{"compound": "hexagonal FeGe", "space_group": "P6/mmm", "system": "spins ferromagnetic", "measured": "FeGe (B20, P213): saturation moment per atom 0.5 μB (bulk, field-saturated helimagnet)", "method": "GGA-PBEsol", "magnetic moment [μB/atom]": 0.66}
{"compound": "MnTiSr2O6", "space_group": "Fm-3m", "method": "SevenNet-l3i5 (machine-learned potential)", "remark": "not the ground state", "volume per atom [Å3/atom]": 11.8}
{"compound": "TlIr2Ge2", "space_group": "P-3m1", "method": "PET-OMat-S (machine-learned potential)", "volume per atom [Å3/atom]": 18.8}
{"compound": "ordered Ge0.25Si0.75", "space_group": "Fmm2", "system": "-1% [001] uniaxial strain", "method": "GFN1-xTB (tight binding)", "strain energy per atom [meV per atom]": 0.531, "σ (uniaxial, tension positive) [GPa]": -0.713}
{"compound": "ordered W0.5Mo0.5Se2", "space_group": "P-6m2", "system": "+1.5% biaxial strain parallel to (0001)", "method": "PBE+D3(BJ)", "strain along the (0001) plane normal [%]": -0.578}
{"compound": "GaAlNBi", "space_group": "Pmm2", "method": "GGA-PBE", "mass density [g/cm³]": 6.591, "mean nearest-neighbour distance [Å]": 2.184, "unit-cell parameter a [Å]": 3.280, "length of lattice vector b [Å]": 4.022, "c [Å]": 6.106, "average N-site bond length (4 nearest neighbors) [Å]": 2.010}
{"compound": "GeSi2N4", "space_group": "P21/m", "system": "+2% (001) biaxial strain, out-of-plane dimension fixed", "method": "GGA-PBEsol", "CBM effective mass [m_e]": 0.41}
{"compound": "nevskite (BiSe)", "system": "+0.5% biaxial strain parallel to (0001)", "method": "GFN1-xTB (tight binding)", "strain energy per atom [meV per atom]": 0.283, "half-trace of the in-plane stress tensor (compression negative) [GPa]": 0.363}
{"compound": "InZn2AuSe4", "space_group": "I-42m", "method": "PET-OMAD-S (machine-learned potential)", "minimum optical phonon frequency ω_min at the Γ point (imaginary modes negative) [cm-1]": 10.20}
{"compound": "Al9Nb3Ti4", "space_group": "P4/mmm", "system": "-3% biaxial strain parallel to (001)", "method": "DFT-LDA", "mean density of states in a window of roughly ±0.4 eV centred on EF [states/eV per atom]": 0.639}
{"compound": "AgYCs2Cl6", "space_group": "Fm-3m", "system": "+1% biaxial strain parallel to (001)", "method": "GGA-PBEsol", "mass density [g/cm³]": 3.764, "mean nearest-neighbour distance [Å]": 2.837, "distance from chlorine to the closest atom in its first coordination shell [Å]": 2.604, "maximum distance from Cl to its first-shell neighbors [Å]": 2.722, "strain along the (001) plane normal [%]": -0.967}
{"compound": "IrMn3", "space_group": "P63/mmc", "system": "+2.4% biaxial strain parallel to (10-10)", "method": "PW91", "mean density of states in a window of roughly ±0.2 eV centred on EF [states/eV per atom]": 1.156, "strain energy per atom [meV per atom]": 21.59, "half-trace of the in-plane stress tensor (compression negative) [GPa]": 12.05}
{"compound": "WMoS2Se2", "space_group": "P3m1", "system": "+3% biaxial strain in the (0001) plane", "measured": "WMoS2Se2 (alloy, P63/mmc): optical gap 1.74 eV (nanostructure, UV-Vis absorbance)", "method": "PBE+D3(BJ)", "calculated Eg^dir [eV]": 1.153}
{"compound": "Pt2Mo-type Ni2V", "space_group": "Immm", "system": "+2% [100] uniaxial strain", "method": "GGA-PBEsol", "minimum optical phonon frequency ω_min at the Γ point (imaginary modes negative) [cm-1]": 194.3}
{"compound": "EuIrAs", "space_group": "P213", "method": "PBE+U", "highest spin moment of any atom [μB]": 6.720}
{"compound": "GaN", "measured": "band gap 3.39 eV (2H, direct)", "method": "DFT-LDA", "calculated energy gap [eV]": 2.11}
{"compound": "NiCl2", "system": "free-standing 2D crystal", "method": "PW91+U", "VBM depth below vacuum [eV]": 7.75}
{"compound": "wurtzite InP", "space_group": "P63mc", "system": "+3.6% [0001] uniaxial strain", "measured": "InP (P63mc): band gap 1.42 eV (nanostructure, 300 K, photoluminescence)", "method": "PBE0@PBE", "calculated Eg^dir [eV]": 1.695}
{"compound": "AlGaIn2S6", "space_group": "P-6m2", "method": "SevenNet-0 (machine-learned potential)", "minimum optical phonon frequency ω_min at the Γ point (imaginary modes negative) [cm-1]": -66.13}
{"compound": "GeO2", "space_group": "I41/amd", "measured": "GeO2 (rutile, P42/mnm): band gap 4.68 eV (10 K, optical absorption)", "method": "HSE06@PBE", "calculated Eg^dir [eV]": 4.293}
{"compound": "SnMoTe4", "space_group": "P2/m", "method": "DFT-LDA", "minimum optical phonon frequency ω_min at the Γ point (imaginary modes negative) [cm-1]": 51.02}
{"compound": "GaAlBi2", "space_group": "P3m1", "method": "PET-OMat-S (machine-learned potential)", "formation energy [eV atom⁻¹]": 0.08}
{"compound": "cubic GeTe", "space_group": "Fm-3m", "measured": "GeTe (R3m): bulk modulus 49.9 GPa", "method": "DFT-LDA", "bulk modulus [GPa]": 58}
{"compound": "ZnHgSSe", "space_group": "P3m1", "system": "-0.5% biaxial strain parallel to (11-20)", "method": "Stillinger-Weber (force field)", "strain energy per atom [meV per atom]": 0.391, "half-trace of the in-plane stress tensor (compression negative) [GPa]": -0.532}